compound  symmetry  system  method  remark  result  lab value
orthorhombic La3P2Se  Immm, no. 71  lattice parameters set to La3P2S values  PBEsol  without LO-TO splitting  top optical phonon 265 cm-1  -
trigonal Lu3AsS2  P-3m1, no. 164  -  PET-OMat-S (machine-learned potential)  -  energy of formation -1.75 eV/atom  -
orthorhombic Sc3As2S  Immm, no. 71  -  PBEsol  -  volume 18.9 Å³/atom  -
orthorhombic Al3B2As5  Imm2, no. 44  +1.5% equibiaxial strain in (100)  HSE06  -  volume 19.3 Å³/atom  -
orthorhombic ZrSc2N2  Immm, no. 71  -  HSE06  -  density of states within about 0.2 eV of the Fermi level 0.396 states/eV per atom  -
tetragonal AuCsC2  P4/mmm, no. 123  -  r2SCAN  -  lowest optical phonon at the zone centre (negative if imaginary) 20.31 cm⁻¹  -
orthorhombic KRbBr2F2  Cmcm, no. 63  -  SevenNet-0 (machine-learned potential)  -  volume 27.2 Å³/atom  -
La3Al2  Immm  on the lattice of La3In2  SG4  without LO-TO splitting  top optical phonon 266 cm-1  -
rhombohedral Ga5PN3Sb  R3m, no. 160  -  PBEsol  -  density of states within about 0.2 eV of the Fermi level 0.159 states/eV per atom  -
1T-SnSe2  P-3m1, no. 164  +1.5% equibiaxial strain in (0001)  HSE12s  -  calculated band gap 1.18 eV  unstrained SnSe2 (P-3m1): band gap = 1.21 eV (300 K, piezoreflectance)
monoclinic TlK2RbBr4  P2/m, no. 10  -  SevenNet-l3i5 (machine-learned potential)  -  energy of formation -1.63 eV/atom  -
monoclinic Ta5Ti  P2/m, no. 10  -  SG4  -  density of states within about 0.4 eV of the Fermi level 1.415 states/eV per atom  -
trigonal Ta2Nb2TiN5  P3m1, no. 156  -  HSE06  -  calculated band gap 0.00 eV  -
orthorhombic PtMo5  Cmmm, no. 65  -  r²SCAN+SOC  -  density of states within about 0.2 eV of the Fermi level 0.954 states/eV per atom  -
rhombohedral BiTlNa2I6  R3, no. 146  -  r2SCAN  -  energy of formation -1.08 eV/atom  -
tetragonal MoV4C4  I4/m, no. 87  -  PBEsol+DMFT  -  largest lasting moment of a d shell in the paramagnet 0.135 μB; largest instantaneous moment of a d shell 1.738 μB; mass enhancement of the quasiparticles 1.165  -
tetragonal Al2GaZr  I4/mmm, no. 139  under 5 GPa  rVV10  -  lowest optical phonon at the zone centre (negative if imaginary) 80.76 cm⁻¹  -
trigonal Bi2Eu3  P-3m1, no. 164  -  SevenNet-0 (machine-learned potential)  -  elastic constant C44 7.24 GPa; Poisson's ratio (Hill average) 0.387; longitudinal speed of sound in a polycrystal 2.274 km/s; transverse speed of sound in a polycrystal 0.977 km/s; elastic Debye temperature 97.39 K  -
trigonal TlKS  P3m1, no. 156  -  SCAN+rVV10  -  hole mass (harmonic mean over directions) 1.032 m_e  -
triclinic Au4Se4Br3Cl  P1, no. 1  -  r²SCAN+D3(BJ)  -  hole mass (harmonic mean over directions) 1.395 m_e; highest zone-centre vibration of the computed cell 321.4 cm⁻¹; energy of mixing from AuSeCl and AuSeBr in the P-1 structure 0.578 meV/atom  -
tetragonal ZnAu3  I4/mmm, no. 139  -  vdW-DF3-opt2  -  density of states within about 0.2 eV of the Fermi level 0.310 states/eV per atom; mean Fermi velocity 11.32 10⁵ m/s  -
PtPd2In  P4/mmm  -  rev-vdW-DF2  -  energy of formation -0.40 eV/atom  -
orthorhombic ordered Hf0.75Zr0.25N  Cmmm, no. 65  -  r²SCAN+rVV10  -  density of states within about 0.2 eV of the Fermi level 0.300 states/eV per atom  -
W2VC2Si  Amm2  -  HSE06  doubtful: it includes the strain energy of another functional's geometry  energy of formation -0.10 eV/atom  -
cubic CuPt2As  Fm-3m, no. 225  -  PET-OMat-S (machine-learned potential)  -  lowest optical phonon at the zone centre (negative if imaginary) 89.85 cm⁻¹  -
Lu10CuAu  I4/mmm  -  PBEsol  without LO-TO splitting  top optical phonon 119 cm-1  -
Ba2Lu2O5  P4/mmm  at 12 GPa  DSH+SOC  -  calculated smallest direct gap 4.804 eV  -
rhombohedral PbBaF6  R-3m, no. 166  -  LDA  -  energy of formation -2.92 eV/atom  -
rhombohedral ordered Ge0.375Si0.625  R3m, no. 160  -  r2SCAN  -  volume 21.0 Å³/atom  -
Ni2AuSn  Fm-3m  -  HSE06  -  bulk modulus 165 GPa  -
LaCaSi4  I-4m2  -  LDA  -  energy of formation -0.59 eV/atom  -
Ti4Co7Ni  P2/m  at 20 GPa  optB88-vdW  -  density of states within about 0.4 eV of the Fermi level 1.292 states/eV per atom  -